{"formula": "Ag1 In1 Sn1 Te4", "sg": "No. 82", "xc": "LDA", "calculated largest Eg near the Fermi energy [eV]": 0.473, "calculated energy gap between occupied and unoccupied states [eV]": 0.473}
{"formula": "Y3CuSnSeS6", "sg": "P1", "case": "close pair", "xc": "HSE06", "calculated largest Eg near the Fermi energy [eV]": 2.533, "calculated energy gap between occupied and unoccupied states [eV]": 2.533, "pair binding energy (negative = bound) [eV]": -0.147}
{"formula": "NaAlP2S6", "sg": "Fdd2", "case": "neutral S vacancy (site 2 of 3), 40-atom cell", "xc": "TM", "calculated largest Eg near the Fermi energy [eV]": 2.363, "calculated energy gap between occupied and unoccupied states [eV]": 2.363}
{"formula": "As1 Sc1 Se1", "sg": "No. 62", "case": "iodine replacing selenium (ISe), substitution level 1/8", "xc": "HSE06", "calculated largest Eg near the Fermi energy [eV]": 0.297, "calculated energy gap between occupied and unoccupied states [eV]": 0.000}
{"formula": "Cd1 Mg1 Se2", "sg": "No. 115", "case": "arsenic replacing selenium (AsSe), substitution level 1/16", "xc": "DD-RSH-CAM", "remark": "doubtful", "calculated largest Eg near the Fermi energy [eV]": 1.469}
{"formula": "Cd2 Hg1 Se1 Te2", "sg": "No. 156", "case": "neutral mercury-on-cadmium antisite (HgCd) (next to 4 Te), 36-atom supercell", "xc": "M05-2X", "calculated largest Eg near the Fermi energy [eV]": 2.908, "calculated energy gap between occupied and unoccupied states [eV]": 2.908}
{"formula": "Ga1 In1 N4 Sc2", "sg": "No. 160", "case": "neutral indium-on-gallium antisite (InGa), 32-atom supercell", "xc": "HSE06", "calculated largest Eg near the Fermi energy [eV]": 2.062, "calculated energy gap between occupied and unoccupied states [eV]": 2.062}
{"formula": "Cu2ZnSiSTe3", "sg": "Cm", "case": "Se substituting for Te (site 1 of 2), 1 in 12", "xc": "HISS+SOC", "calculated largest Eg near the Fermi energy [eV]": 1.379, "calculated energy gap between occupied and unoccupied states [eV]": 1.379}
{"formula": "bixbyite In₂O₃", "experiment": "band gap 2.8 eV (cubic, direct)", "xc": "RS-DDH", "calculated largest Eg near the Fermi energy [eV]": 3.144, "calculated energy gap between occupied and unoccupied states [eV]": 3.144}
{"formula": "Mg1 O2 Zn1", "sg": "No. 115", "case": "neutral zinc-on-magnesium antisite (ZnMg), 32-atom supercell", "experiment": "Mg1 O2 Zn1 (alloy, P63mc): band gap 4.5 eV (film)", "xc": "GW (G0W0@r2SCAN)", "calculated largest Eg near the Fermi energy [eV]": 3.637, "calculated energy gap between occupied and unoccupied states [eV]": 3.637}
{"formula": "WO3", "sg": "P4/nmm", "experiment": "WO3 (monoclinic, P21/c): band gap 2.8 eV", "xc": "HSE06", "calculated largest Eg near the Fermi energy [eV]": 1.763, "calculated energy gap between occupied and unoccupied states [eV]": 1.763}
{"formula": "Bi2 Ge1 Te4", "sg": "No. 166", "experiment": "band gap 0.18 eV", "xc": "HSEsol", "calculated largest Eg near the Fermi energy [eV]": 0.999, "calculated energy gap between occupied and unoccupied states [eV]": 0.999}
{"formula": "Ag3 Cu1 I4", "sg": "No. 121", "case": "neutral copper vacancy (VCu), 32-atom supercell", "xc": "HSE06", "calculated largest Eg near the Fermi energy [eV]": 2.568, "calculated energy gap between occupied and unoccupied states [eV]": 0.000}
{"formula": "Cl15 Co1 Zr6", "sg": "No. 229", "case": "neutral chlorine vacancy (VCl) (site 1 of 2), 44-atom supercell", "xc": "HSE06", "calculated largest Eg near the Fermi energy [eV]": 1.101, "net spin magnetic moment per cell [Bohr magnetons]": 1, "highest spin moment of any atom [Bohr magnetons]": 0.741}
{"formula": "Al1 B2 La1 O6", "sg": "No. 148", "case": "sulfur replacing oxygen (SO), x_S = 16.7%", "xc": "DSH", "calculated largest Eg near the Fermi energy [eV]": 6.794, "calculated energy gap between occupied and unoccupied states [eV]": 6.794}
{"formula": "O3 Ru1 Ti1", "sg": "No. 148", "case": "neutral oxygen vacancy (VO), 40-atom supercell", "xc": "DD-r2SCANH", "calculated largest Eg near the Fermi energy [eV]": 1.109, "calculated energy gap between occupied and unoccupied states [eV]": 1.109}
{"formula": "Ge2Si", "sg": "Cm", "case": "Ga substituting for Si (site 2 of 4), 4.17% Ga", "xc": "HSE06", "calculated largest Eg near the Fermi energy [eV]": 0.690, "calculated energy gap between occupied and unoccupied states [eV]": 0.000}
{"formula": "Ca4GeSe5", "sg": "I4", "case": "Li substituting for Ge, 1 in 4", "xc": "MVS", "calculated largest Eg near the Fermi energy [eV]": 2.412, "calculated energy gap between occupied and unoccupied states [eV]": 0.000}
{"formula": "Ge1 Si10 Sn1", "sg": "No. 25", "case": "indium replacing tin (InSn), substitution level 1/4", "xc": "HSE06", "calculated largest Eg near the Fermi energy [eV]": 0.411, "calculated energy gap between occupied and unoccupied states [eV]": 0.000}
{"formula": "HfGe3O8", "sg": "C2/m", "case": "Ga substituting for Ge (site 2 of 2), 1 in 9", "xc": "HSE06", "remark": "doubtful: a missing or small moment may come from starting with too little spin, or none", "calculated largest Eg near the Fermi energy [eV]": 3.862, "calculated energy gap between occupied and unoccupied states [eV]": 0.000}
{"formula": "Cd1 O5 Si1 Sn1", "sg": "No. 15", "case": "indium replacing silicon (InSi), substitution level 1/4", "xc": "HISS", "calculated largest Eg near the Fermi energy [eV]": 2.344, "calculated energy gap between occupied and unoccupied states [eV]": 1.995, "net spin magnetic moment per cell [Bohr magnetons]": 1, "highest spin moment of any atom [Bohr magnetons]": 0.457}
{"formula": "Cu2MoCl6", "case": "sheet", "xc": "HSE06", "remark": "doubtful", "calculated largest Eg near the Fermi energy [eV]": 0.772}
{"formula": "CoVO4", "sg": "Cmcm", "xc": "LDA", "calculated largest Eg near the Fermi energy [eV]": 0.253, "calculated energy gap between occupied and unoccupied states [eV]": 0.253}
{"formula": "Li2PbGeSe4", "sg": "I-42m", "case": "neutral Ge-on-Li antisite, 32-atom cell", "xc": "SOGGA11", "calculated largest Eg near the Fermi energy [eV]": 1.079, "calculated energy gap between occupied and unoccupied states [eV]": 0.000}